First-principles data

* Li2TaSbO6 [R3], Hf on the Ta site, 1-in-4 replacement: r2SCAN0 calculated gap between filled and empty levels 0.000 eV, net spin moment of the cell 1 μB, largest spin moment on one atom 0.166 μB
* HfZr3Si4S4 [I4mm]: DFT (PBEsol) calculated gap between filled and empty levels 0.000 eV
* MgZnO2 [P-4m2], Sn on the Zn site, 1-in-8 replacement: PBE+D3(BJ)+U calculated gap between filled and empty levels 1.396 eV
* Sn4GeSeTe4 [Cm]: HSE06@PBE calculated gap between filled and empty levels 0.176 eV
* In3Al3AsSb5 [Pm], neutral As-on-Sb antisite (site 4 of 5), 24-atom cell: DFT (PBEsol) calculated gap between filled and empty levels 0.060 eV
* SnTiS4 [P-3m1], As on the S site (next to 3 Ti), doped with 6.25% arsenic: DFT-LDA calculated gap between filled and empty levels 0.000 eV
* HfSiO4 [F-43m], neutral Hf vacancy, 24-atom cell: HSE06@PBE calculated gap between filled and empty levels 3.008 eV, net spin moment of the cell 4 μB, largest spin moment on one atom 0.482 μB
* SiGe [Pmma], Ga substituting for Ge (next to 2 Ge and 2 Si), 1 in 16: GFN1-xTB (tight binding) calculated gap between filled and empty levels 0.000 eV
* GaAlAs2 [P3m1], neutral As vacancy defect (site 4 of 6), 48-site supercell: r2SCAN meta-GGA calculated gap between filled and empty levels 0.000 eV
* In2GaAsSb2 [P3m1], Se substituting for Sb (next to 1 Ga and 3 In), 1 in 12: DFT (PBEsol) calculated gap between filled and empty levels 0.000 eV
* In4AlGaN6 [Cm], neutral In vacancy defect (site 1 of 4), 36-site supercell: DFT-LDA calculated gap between filled and empty levels 0.000 eV
* Ti3Pt3GeSi2 [P3], Zr substituting for Ti, 1 in 9: DFT (PBE) calculated gap between filled and empty levels 0.000 eV
* WSeTe [Pm], neutral W interstitial, 24-site supercell: optB88-vdW calculated gap between filled and empty levels 0.000 eV
* InAlAsSb [Pmm2], neutral Al interstitial, 32-site supercell: PBE+D3(BJ) calculated gap between filled and empty levels 0.000 eV
* ScAl3O6 [Cm], neutral O vacancy (next to 1 Al and 2 Sc), 30-atom cell: HSE06 hybrid DFT calculated gap between filled and empty levels 2.445 eV
* CuV2O6 (copper metavanadate) [P-1]: HSE06 hybrid DFT calculated gap between filled and empty levels 3.305 eV, largest spin moment on one atom 0.743 μB [experimental value: ordered moment 0.7 μB (triclinic, for Cu, 0 K, powder neutron diffraction with NMR extrapolation)]